r2SCAN and r2SCAN+rVV10 gives Sb8Se3S9 (P-1) a static dielectric constant of 66.8.

r2SCAN meta-GGA gives O6PtSr2Ti (I4/m, No. 87) (remark: has imaginary modes) a static dielectric constant of 30.9.

r2SCAN meta-GGA gives C4CuK3N4 (R3c, No. 161) a static dielectric constant of 6.0.

r2SCAN+U+rVV10 and HSE06 gives Br5Cs3Mn (I4/mcm, No. 140) a static dielectric constant of 5.9.

r2SCAN meta-GGA gives beta-Ca2O4Si a static dielectric constant of 12.0.

r2SCAN and r2SCAN+rVV10 gives I-Cu2S4W a static dielectric constant of 6.7.

r2SCAN meta-GGA predicts that 6H-SZn has a static dielectric constant of 8.5. When SZn (SZn type) is measured, the static permittivity is 8.3.

r2SCAN meta-GGA gives O3SrTi (P21/m, No. 11) a static dielectric constant of 9.9. Experimentally, O3SrTi (cubic, Pm-3m) has a static permittivity of 300.

r2SCAN+U and HSE06 gives MnO6SnY2 (R3, No. 146) a static dielectric constant of 13.7.

r2SCAN meta-GGA predicts that Ca3P14Si8 (P21/c, No. 14) has a static dielectric constant of 13.8.

r2SCAN meta-GGA predicts that hexagonal delafossite CuO2Sc has a static dielectric constant of 12.5.

r2SCAN and r2SCAN+rVV10 gives CuI (P-3m1) a static dielectric constant of 7.5. When CuI (F-43m) is measured, the static permittivity is 6.5.

r2SCAN meta-GGA gives paracostibite (CoSSb) a static dielectric constant of 26.4.

r2SCAN meta-GGA gives CaMoO4 (I41/amd, No. 141) a static dielectric constant of 8.2. Experiment gives CaMoO4 (scheelite, I41/a) a static permittivity of 9.5 (ceramic, microwave, 2% Mo excess, sintered at 1000 C).

r2SCAN meta-GGA gives Al2As3Ga (Cc, No. 9) a static dielectric constant of 11.2.

r2SCAN meta-GGA gives bixbyite La2O3 a static dielectric constant of 17.3. In the lab, La2O3 (Ia-3) shows a static permittivity of 17 (film, electrical measurement).

r2SCAN meta-GGA gives cubic SrSnO3 (Pm-3m) a static dielectric constant of 39.8. In the lab, SrSnO3 (perovskite, Pnma) shows a static permittivity of 18 (ceramic, 293 K, at 1 MHz).

r2SCAN+U and HSE06 gives FeGa4MgO8 (Cm, No. 8) a static dielectric constant of 10.6.

r2SCAN meta-GGA gives MgGa2O4 (R3m) a static dielectric constant of 10.0. In experiments on MgGa2O4 (spinel, Fd-3m), the static permittivity is 11.7.

r2SCAN+U and HSE06 predicts that CaO4V2 (C2221, No. 20) has a static dielectric constant of 15.0.

r2SCAN and r2SCAN+rVV10 gives S3SrTe (Pna21, No. 33) a static dielectric constant of 13.7.

r2SCAN meta-GGA gives AlPd2SbZr2 (I-42d, No. 122) a static dielectric constant of 23.3.

r2SCAN+U and HSE06 gives KO8S2V (C2/m, No. 12) a static dielectric constant of 6.8.

r2SCAN and r2SCAN+rVV10 predicts that Bi2Sn2Te5 (P-3m1) has a static dielectric constant of 202.0.